First-principles data

perovskite SrGeO3 | HSE06 | mean atomic volume: 11 Å^3/atom; vs observed: SrGeO3 (C2/c): volume 15.91 Å³/atom (293 K, diffraction)